First-principles data

ZnHfN$_2$ in R$\bar{3}$m, #166 | HSE06 (remark: without LO-TO splitting) | highest zone-center phonon 652 cm-1
molybdenum dinitride (MoN$_2$) in P$\bar{6}$m2, #187, +1.5% biaxial strain in the (0001) plane | GGA-PBEsol | energy relative to the unstrained cell 8.264 meV/atom | mean in-plane stress, positive in tension 9.384 GPa
3R-tungsten(IV) sulfide in R3m, #160 | HSE06 | calculated band gap 1.6 eV [experiment: optical gap = 2.07 eV (3R)]
BaAu2SnO2Se2 in C2 | MACE-MPA-0 (machine-learned potential) (remark: doubtful: it relaxed to a cell whose proportions differ from the given one's by over 8%; without LO-TO splitting) | highest zone-center phonon 480 cm-1
Ta$_2$Nb$_2$CN in P3m1, #156, +2% biaxial strain in the (11-20) plane | PET-OMat-S (machine-learned potential) | volume 14 Å³/atom
Ag$_2$Fe$_2$TeS$_3$ in C2, #5 | HSE06 (remark: not the ground state; doubtful) | calculated band gap 0.0 eV
KNi2Se2 in I4/mmm, at 4 GPa | GGA-PBEsol | volume 18 Å³/atom [experiment: KNi2Se2 (I4/mmm) at ambient pressure: volume = 20.49 Å³/atom (300 K, diffraction)]
Mo$_4$InB$_2$P in P$\bar{6}$m2, #187 | r2SCAN+D3(BJ)+SOC | formation energy -0.3 eV/atom